DFT results

GaInCu$_2$Se$_2$Te$_2$ in No. 5 / r2SCAN+rVV10 / volume per atom: 25.5 Å3/atom
2H-WS2 in P63/mmc, -4.5% uniaxial strain along [1-100] / r2SCAN+rVV10 / volume per atom: 17.6 Å3/atom; vs experimental value: unstrained WS2 (P63/mmc): volume = 17.68 Å³/atom (diffraction)
ZnPb$_3$S$_2$Te$_2$ in No. 160 / r2SCAN / volume per atom: 35.7 Å3/atom
MnCa$_2$O$_3$ in No. 71 / HSE06 / volume per atom: 12.8 Å3/atom
chalcopyrite copper indium selenide in No. 122, under 4 GPa pressure / MS0 / volume per atom: 23.1 Å3/atom; vs experimental value: CuInSe2 (I-42d) at ambient pressure: volume = 24.30 Å³/atom (293 K, diffraction)
Sn$_2$Ge$_3$SeTe$_4$ in No. 160, -2.4% isotropic strain within the (11-20) plane / r2SCAN+rVV10 / volume per atom: 27.2 Å3/atom
LaPdSi in P-6m2, -1.2% uniaxial strain along [1-100] / HISS+SOC / volume per atom: 22.4 Å3/atom
Pt$_4$MoTa in No. 47 / PET-MAD-S 1.6 (machine-learned potential) / volume per atom: 15.5 Å3/atom
Ge3HfO8 in C2/m / PBEsol / volume per atom: 10.1 Å3/atom
CoInSb in F-43m / HISS / volume per atom: 18.5 Å3/atom
ZrMo2C in Cmmm / SG4 / volume per atom: 14.6 Å3/atom
Pd$_5$V in No. 65 / SevenNet-l3i5 (machine-learned potential) / volume per atom: 15.0 Å3/atom